Computed values

formula & space group & system & functional & remark & result & lab value \\
\hline
Al$_6$ZnNbTi$_2$ & Cmmm, No. 65 & nonmagnetic calculation & r2SCAN & - & density 4.44 g/cm^3; E$_{coh}$ 4.29 eV per atom; density of states at the Fermi level 0.416 per eV per atom & - \\
Ir$_2$CaAs$_2$ & P3$_2$21, No. 154 & - & r2SCAN & - & density 9.58 g/cm^3; E$_{coh}$ 5.09 eV per atom & - \\
MnBaAs$_2$ & P2$_1$/m, No. 11 & - & r2SCAN & - & formation energy -0.96 eV per atom & - \\
Ir$_2$OsNb & P4/mmm, No. 123 & - & r2SCAN & - & magnetic moment per atom 0.00 Bohr magnetons per atom & - \\
GaNbO4 & C2/m & - & r2SCAN & - & magnetic moment per atom 0.00 Bohr magnetons per atom & - \\
β-zirconium(II) iodide & - & - & r2SCAN+rVV10 & - & calculated bandgap energy 0.30 eV & band gap 0.1 eV (β (WTe2 type), approximate, electrical) \\
potassium trichloronickelate(II) & P6$_3$/mmc, No. 194 & - & r2SCAN+U+rVV10 & - & volume 23.3 Å^3/atom & KNiCl3 (P63cm): volume 23.80 Å³/atom (diffraction) \\
potassium bismuth disulfide & R-3m, No. 166 & - & HSE06+D3 & - & formation energy -0.93 eV per atom & - \\
TiMn6Ga2Ge4 & P6/mmm & - & r2SCAN & - & volume 14.0 Å^3/atom & - \\
Cr$_5$Lu$_7$O$_{18}$ & P2$_1$/m, No. 11 & - & r2SCAN+U & the magnetic order is undecided & largest local moment 2.39 μ_B; magnetisation μ$_{0M}$ 0.00 T; energy of the lowest non-ferromagnetic order relative to the ferromagnetic state -13 meV per magnetic atom & - \\
LaNa$_3$Br$_6$ & R3, No. 146 & - & r2SCAN+rVV10 & - & density 3.63 g/cm^3; energy above the lowest-energy combination of other phases 49 meV atom⁻¹; E$_{coh}$ 3.60 eV per atom & - \\
double perovskite MgLaNaTeO$_6$ & - & - & r2SCAN & - & calculated bandgap energy 3.65 eV & - \\
TiHfCa$_2$O$_6$ & P2$_1$/c, No. 14 & - & r2SCAN & - & formation energy -3.54 eV per atom & - \\
Be$_4$LiNa$_3$F$_{12}$ & Ia-3, No. 206 & - & r2SCAN+rVV10 & - & formation energy -3.35 eV per atom & - \\
NaHCl$_2$ & P6$_3$/mmc, No. 194 & - & rev-vdW-DF2 & - & layer exfoliation energy 7.0 meV/Å^2 & - \\
Tl2SnAs2O6 & P-3m1 & - & r2SCAN+rVV10 & - & calculated bandgap energy 2.73 eV & - \\